* Ni3Sn(100) surface (space group I4/mmm), 7.5 Å film: v2-sregTM calculated band gap 0.00 eV [experiment: bulk Ni3Sn (P63/mmc): band gap = 0 eV (a metal, no gap)]
* VMo2B2(101) surface (space group P4/mbm), 8.2 Å film: HSE06 hybrid DFT calculated band gap 0.00 eV
* TiGeO4(100) surface (space group C2/m), 4.7 Å film: HSE06 hybrid DFT calculated band gap 3.58 eV
* Ca6NiAs2(10-10) surface (space group P-62m), 6.8 Å film: HSE06 hybrid DFT calculated band gap 0.00 eV
* CdSnO3 (cadmium metastannate) (space group P21/m), (010) surface plane, 11.4 Å film: HSEsol calculated band gap 2.23 eV [experiment: bulk CdSnO3 (Pnma): band gap = 3.0 eV (powder)]
* MgHfAs2 (space group R3m): r2SCAN meta-GGA calculated band gap 0.00 eV
* Li2TeS3 (space group P21/c): r2SCAN meta-GGA (remark: doubtful: the result may owe much to the strain of another method's geometry) calculated band gap 0.84 eV [experiment: optical gap = 1.95 eV (at an unstated temperature, from the optical absorption spectrum)]
* KIrF6 (potassium hexafluoroiridate(V)) (space group R-3m), (11-20) surface plane, 11.4 Å film: HSE06 hybrid DFT calculated band gap 1.48 eV